First-principles data

Cu2Se3SnTeZn [Cm, no. 8], under biaxial strain of +2.4% in the (001) plane | HSE (remark: doubtful) | calculated minimum direct energy gap 0.534 eV
BeZnTeSe [Pmc21] | r²SCAN | ε_∞ (isotropic average) 6.679 | polarization-averaged long-wavelength refractive index 2.584
HfInZnZr [I4/mmm, no. 139] | r2SCAN+D3(BJ)-ATM | density of states within about 0.2 eV of the Fermi energy 0.780 states/eV per atom
MgTiIrTl [F-43m] | LDA | mean atomic volume 16.3 Å^3/atom
CsAgBr2 [P4/nmm] | r2SCAN+D3(BJ)+SOC | mean atomic volume 35.0 Å^3/atom [observed: CsAgBr2 (Cmcm): volume 33.86 Å³/atom (diffraction)]
NaH2I [P21/m] | SCAN+rVV10 (remark: doubtful) | hole effective mass m_h* harmonically averaged over directions 1.271 m_e
WPt5 [P-62m] | HSE | mean atomic volume 15.1 Å^3/atom
Bi3InS6 [R3m], +4.5% biaxial strain in the (0001) plane, other dimensions held | rVV10 (remark: without LO-TO splitting) | maximum zone-center phonon frequency (no LO-TO splitting) 227 cm-1
Al2La2Sc [Cmmm, no. 65] | vdW-DF-C09 | density of states within about 0.2 eV of the Fermi energy 1.201 states/eV per atom
MnNb2Ti [Immm, no. 71] | r²SCAN | density of states within about 0.2 eV of the Fermi energy 0.807 states/eV per atom | mean magnitude of the group velocity on the Fermi surface 3.803 10⁵ m/s
Ge2Ni [Pnnm, no. 58] | HSE | ΔH_f -0.13 eV atom⁻¹
B2NP [I-42d, no. 122], +2% axial strain along [100] at fixed cross-section | M06-SX | calculated band-gap energy 3.22 eV
ordered TiMoS2.5Se1.5 [P3m1, no. 156], +2.25% [11-20]/[1-100] shear strain | r²SCAN | density of states within about 0.4 eV of the Fermi energy 0.238 states/eV per atom
Pt3S4SeTe [R3, no. 146] | SOGGA (remark: doubtful: it includes the strain energy of another functional's geometry) | ΔH_f -0.39 eV atom⁻¹
La2HfZn3In6 [C2/m] | PET-MAD-S 1.6 (machine-learned potential) | ΔH_f -0.35 eV atom⁻¹
ordered Bi2AsSe1.5S0.5 [Cm, no. 8] | GGA-PBEsol | mean atomic volume 26.3 Å^3/atom
Si2Y [P6/mmm, no. 191], +1.2% strain applied along the [1-100] axis | r2SCAN+rVV10 (remark: doubtful) | total energy per atom referenced to zero strain -2.997 meV atom⁻¹
Ba4OP2 [Cmce, no. 64], +1% (001) biaxial strain, out-of-plane dimension fixed | GGA-PBEsol (remark: doubtful) | ε_∞ (isotropic average) 8.374 | polarization-averaged long-wavelength refractive index 2.894
AgB2CuS2Se2 [C2, no. 5], under biaxial strain of -0.8% in the (010) plane | LDA | total energy per atom referenced to zero strain 0.850 meV atom⁻¹ | ⟨σ_∥⟩ (tension positive) -1.088 GPa
GeO3Sn [R3, no. 146] | LDA | hole effective mass m_h* harmonically averaged over directions 0.746 m_e | frequency of the highest optical mode at Γ in the computed cell 651.7 cm-1
Pd2Ti [I4/mmm, no. 139], +1% strain applied along the [100] axis | HSE | wavenumber of the lowest-lying optical phonon at the Brillouin zone centre (negative if imaginary) 136.6 cm-1
B2LaMo2N [I4/mmm, no. 139] | LAK | calculated band-gap energy 0.00 eV
NaSrP [P-62m] | r²SCAN | CBM effective mass 0.27 m_e
F3KLi2 [Immm, no. 71], under biaxial strain of -0.8% in the (010) plane | PET-MAD-S 1.6 (machine-learned potential) | total energy per atom referenced to zero strain 0.425 meV atom⁻¹ | ⟨σ_∥⟩ (tension positive) -0.746 GPa
B4NbTi3 [Cm, no. 8] | HSE | incompressibility 242 GPa
AlO2Pd [R-3m, no. 166] | SevenNet-0 (machine-learned potential) (remark: without LO-TO splitting) | maximum zone-center phonon frequency (no LO-TO splitting) 645 cm-1
Ni2Ta [Fd-3m, no. 227] | SevenNet-l3i5 (machine-learned potential) | frequency of the highest optical mode at Γ in the computed cell 391.4 cm-1
MgO3Sn [Cmcm, no. 63] | HSE | mean atomic volume 10.8 Å^3/atom
Ca3La4Mg3 [P2/m, no. 10] | GGA-PBEsol (remark: doubtful: the cell and its end members may not have kept one structure) | mixing enthalpy with respect to R-3m Ca3La2 and R-3m Mg3La2 -54.13 meV atom⁻¹
HfIr2Si2 [I4/mmm, no. 139] | TM | mean atomic volume 15.1 Å^3/atom
MnO6Pd2Pt [Cmmm, no. 65] | r²SCAN | mean atomic volume 11.2 Å^3/atom
Li2O [Pnma, no. 62], -1% strain applied along the [010] axis | r²SCAN | total energy per atom referenced to zero strain 0.396 meV atom⁻¹ | uniaxial stress σ (positive in tension) -1.695 GPa